DFT results

LaCu in P63/mmc, No. 194 / MACE-MPA-0 (machine-learned potential) / V/N 25.6 Å³/atom
Ge2STe in Cm, No. 8, +0.5% biaxial strain in the (001) plane / HSE06 / V/N 24.7 Å³/atom
InAl3O6 in Cm / r²SCAN+rVV10 / V/N 10.5 Å³/atom
Mg2ZnHg3Se3Te3 in Cm, No. 8 / HISS / V/N 29.9 Å³/atom
SnGe7Pb4 in P3m1, No. 156 / BLYP / V/N 33.7 Å³/atom
Ru2ZnAl3 in Cmmm, No. 65 / PBEsol / V/N 13.5 Å³/atom
AgZn3 in I4/mmm, No. 139 / N12 / V/N 15.0 Å³/atom
Ta4NbW5 in P4/mmm, No. 123 / r²SCAN+SOC / V/N 16.8 Å³/atom
CuSi2 in P4/mmm, No. 123 / PET-OMat-S (machine-learned potential) / V/N 14.2 Å³/atom
PtPdPb in C2/m, No. 12 / optPBE-vdW / V/N 19.2 Å³/atom
Ga4Bi2AsSb in P3m1, No. 156 / MACE-MPA-0 (machine-learned potential) / V/N 29.8 Å³/atom
SmOBr in P4/nmm / HSE06 (remark: doubtful: it relaxed to a cell whose proportions differ from the given one's by over 8%) / V/N 23.1 Å³/atom; vs lab value: volume 20.50 Å³/atom (diffraction)
Li2Ga2Se3Te in C2, No. 5 / HSE06 / V/N 24.9 Å³/atom
cinnabar-type HgSe, -1.5% biaxial strain in the (11-20) plane / MACE-MPA-0+D3(BJ) (machine-learned potential) / V/N 25.9 Å³/atom; vs lab value: unstrained HgSe (F-43m): volume 27.98 Å³/atom (diffraction)
Al3BP3Sb in P3m1, at 4 GPa / PET-OMat-S (machine-learned potential) / V/N 19.3 Å³/atom
H3OCl in R3m, No. 160 / SevenNet-l3i5+D3(BJ) (machine-learned potential) / V/N 11.5 Å³/atom